Computed values

Q: What does GGA-PBEsol give for Al6NP5 (space group No. 25)?
A: The Voigt–Reuss–Hill shear modulus is 49.77 GPa, the Young's modulus (Voigt–Reuss–Hill average) is 127.0 GPa, the Poisson's ratio (Hill) is 0.276, the calculated Vickers hardness (empirical relation) is 7.516 GPa and the v_L (polycrystal) is 8.043 km s⁻¹.

Q: What does r²SCAN give for AuCuTlRbI4 (space group No. 5) (uniaxial strain ∥ [100]: -0.5%)?
A: The V/N is 39.8 A^3/atom.

Task: estimate the PBEsol+SOC result for AgTi2Zr (space group No. 123).
Answer: DOS within ~0.2 eV of E_F 0.959 states/eV per atom and ⟨v_F⟩ 2.222 10⁵ m/s

Task: estimate the r²SCAN result for CaPdBi2O6 (space group R3) (on the lattice of SrPdBi2O6).
Answer: lowest zone-centre optic mode frequency (negative when imaginary) 64.50 cm⁻¹, one-third of the trace of the high-frequency dielectric tensor 6.455 and n_∞ (orientational average) 2.541

Task: estimate the DD-r²SCANH result for ordered In0.25Al0.25Ga0.5P (space group No. 38).
Answer: computed bandgap energy 2.07 eV

Q: What does LDA give for In4NAs2Bi (space group No. 156)?
A: The computed bandgap energy is 0.00 eV.

Q: What does PET-OMat-S (machine-learned potential) give for GaAl5P6 (space group P-4m2) (at 2 GPa)?
A: The mean κ_lat (T = 300 K) is 45.25 W m-1 K-1, the phonon thermal conductivity κ_ph in the plane normal to c at 300 K is 50.96 W m-1 K-1, the phonon thermal conductivity along the c-axis at 300 K is 33.82 W m-1 K-1 and the directionally averaged lattice thermal conductivity at 300 K without isotope scattering is 45.84 W m-1 K-1.

Q: What does GGA-PBEsol give for WMoPt2 (space group P4/mmm)?
A: The computed bandgap energy is 0.00 eV.

Task: estimate the LDA result for SnPb2S2Te (space group No. 164).
Answer: computed bandgap energy 0.00 eV

Q: What does GGA-PBEsol give for AlK3P2 (space group No. 72) (under biaxial strain of +0.8% in the (001) plane)?
A: The V/N is 28.7 A^3/atom.
Experiment gives unstrained AlK3P2 (P-1) a volume of 29.67 Å³/atom (diffraction).

Q: What does HSEsol give for FeMn3Hf2 (space group No. 166)?
A: The DOS within ~0.2 eV of E_F is 0.269 states/eV per atom, the electron spin polarization in an energy window around E_F is 50.63 % and the maximum spin magnetic moment on a single atom is 3.733 Bohr magnetons.

Q: What does LDA give for YOsGe3 (space group I4mm)?
A: The DOS within ~0.2 eV of E_F is 0.337 states/eV per atom.

Q: What does r²SCAN give for Ni2ZrSi2 (space group No. 139) (under biaxial strain of -0.75% in the (110) plane)?
A: The lowest zone-centre optic mode frequency (negative when imaginary) is 166.5 cm⁻¹.

Task: estimate the PET-OMat-S (machine-learned potential) result for WTiC2 (space group P31m).
Answer: lowest zone-centre optic mode frequency (negative when imaginary) 118.4 cm⁻¹

Task: estimate the DD-RSH-CAM result for HfSnSi2O8 (space group No. 35).
Answer: computed direct gap E_g,dir 5.943 eV

Q: What does r²SCAN+D3(BJ) give for ordered CaI0.5Cl1.5 (space group No. 8)?
A: The formation energy from the elements is -2.60 eV per atom.

Task: estimate the TM result for InAg8Au2Sb (space group No. 12) (under an applied pressure of 10 GPa) (remark: doubtful).
Answer: DOS within ~0.4 eV of E_F 0.231 states/eV per atom

Q: What does GGA-PBEsol give for 6H-SiC (space group P63mc)?
A: The lowest zone-centre optic mode frequency (negative when imaginary) is 139.4 cm⁻¹, the one-third of the trace of the high-frequency dielectric tensor is 7.183, the n_∞ (orientational average) is 2.680 and the birefringence (n_e − n_o) is 0.047.
In the lab, it shows an electronic permittivity of 6.7 (6H, 300 K), a refractive index of 2.53 (6H, at 2431 nm, interference) and a size of the birefringence of 0.043 (6-layer polytype, at 589 nm, Thibault's sodium-light value).

Q: What does r²SCAN give for ordered Hf0.5Ti0.5Se2 (space group No. 10) (under biaxial strain of -2% in the (100) plane)?
A: The computed bandgap energy is 0.00 eV.

Q: What does GGA-PBEsol give for ordered Mg0.5Zn0.5Pt3 (space group No. 225)?
A: The bulk modulus K is 229 GPa.

Q: What does HSE06 give for cubic ZrMnF6 (space group No. 225) (under biaxial strain of -0.5% in the (001) plane)?
A: The net magnetic moment μ is 0.62 μB/atom.

Task: estimate the HSE06 result for ordered LaP0.5As0.5 (space group No. 166).
Answer: DOS within ~0.2 eV of E_F 0.033 states/eV per atom

Q: What does HSE06+D3(BJ) give for LaAt3 (space group No. 63)?
A: The lowest zone-centre optic mode frequency (negative when imaginary) is 38.94 cm⁻¹.

Q: What does r²SCAN+rVV10 give for Hf2WSe4Te2 (space group P3m1)?
A: The V/N is 25.3 A^3/atom.